Computed values

[r2SCANh] Zn3ZrTi2N6 in Cc: formation energy = -1.10 eV per atom
[r2SCAN+rVV10] ordered TiSe0.5S1.5 in C2/m, #12: formation energy = -1.46 eV per atom
[DFT (r2SCAN)] YbS2 in Pa-3: formation energy = -1.54 eV per atom
[DFT (r2SCAN)] K2BiTi2NbO9 in Pmm2, #25: formation energy = -2.71 eV per atom
[r2SCAN+rVV10] Ga2OF4 in P-1: formation energy = -2.72 eV per atom
[r2SCAN+rVV10] Na6LiSc14As7S14 in R-3, #148: formation energy = -1.85 eV per atom
[DFT (r2SCAN)] ordered Ge0.5Si0.5 in P21, #4: formation energy = 0.01 eV per atom
[DFT (r2SCAN)] Ca3IrN3 in Cmcm: formation energy = -0.83 eV per atom
[DFT (r2SCAN)] ZnBe13S15 (zinc beryllium sulfide) in Cm, #8: formation energy = -1.10 eV per atom
[DFT (r2SCAN)] LaZnO (lanthanum zinc oxide) in R-3m, #166: formation energy = -2.09 eV per atom
[DFT (PBEsol)] ZrMoC2 (zirconium molybdenum carbide) in R-3m, #166: formation energy = -0.55 eV per atom
[hybrid DFT (HSE06)] RbTlZnSiTe4 in C2/c, #15: formation energy = -0.55 eV per atom
[DFT (r2SCAN)] monoclinic Eu2SiO4: formation energy = -3.23 eV per atom
[DFT (r2SCAN)] Ti10Ge5Si in I422: formation energy = -0.74 eV per atom
[DFT (r2SCAN)] gamma-MoC: formation energy = -0.16 eV per atom; vs experiment: formation enthalpy = -8.4 kJ/mol (simple hexagonal, 298 K)
[DFT (r2SCAN)] Ni2FeO4 (nickel iron oxide) in Cmmm, #65: formation energy = -1.26 eV per atom
[DFT (r2SCAN)] ZnV4O11 (zinc vanadium oxide) in C2/m, #12: formation energy = -2.38 eV per atom
[hybrid DFT (HSE06)] CaV2O6 in I4mm: formation energy = -2.54 eV per atom; vs experiment: CaV2O6 (C2/m): formation enthalpy = -2329 kJ/mol (298 K, Kubaschewski's thermochemical tables)
[rev-vdW-DF2] Ga5Sb2 (gallium antimonide) in R-3m, #166: formation energy = 0.04 eV per atom
[DFT (r2SCAN)] YRe2SiC in Cmcm, #63: formation energy = -0.54 eV per atom
[r2SCAN+rVV10] Be4GeTe5 in P3m1, #156: formation energy = -0.34 eV per atom
[DFT (r2SCAN)] ZnIn6SbO12 in R-3, #148: formation energy = -1.69 eV per atom
[DFT (r2SCAN)] Cu2SCl in I-42d, #122: formation energy = -0.45 eV per atom
[r2SCAN+rVV10] BeGa2Se4 (beryllium gallium selenide) in I-4, #82: formation energy = -0.78 eV per atom
[DFT (r2SCAN)] LiB3O5 in P21, #4: formation energy = -2.43 eV per atom; vs experiment: LiB3O5 (orthorhombic, Pna21): formation enthalpy = -2335.9 kJ/mol (298 K)
[DFT (r2SCAN)] ordered Ge0.9375Si0.0625 in F-43m, #216: formation energy = 0.00 eV per atom
[DFT (r2SCAN)] Ni5Si3 (nickel silicide) in Amm2, #38: formation energy = -0.40 eV per atom
[DFT (PBEsol)] TiWAs2 in P-6m2: formation energy = -0.52 eV per atom
[DFT (r2SCAN)] Cs3RbSnO4 (cesium rubidium tin oxide) in P21/c, #14: formation energy = -1.63 eV per atom
[DFT (r2SCAN)] LuCu2ScS4 (lutetium copper scandium sulfide) in P3m1, #156: formation energy = -1.52 eV per atom
[DFT (PBEsol)] BaTc2B2 (barium technetium boride) in I4/mmm, #139: formation energy = -0.05 eV per atom
[r2SCAN+rVV10] ZrSn2Se4 (zirconium tin selenide) in C2/m, #12: formation energy = -0.91 eV per atom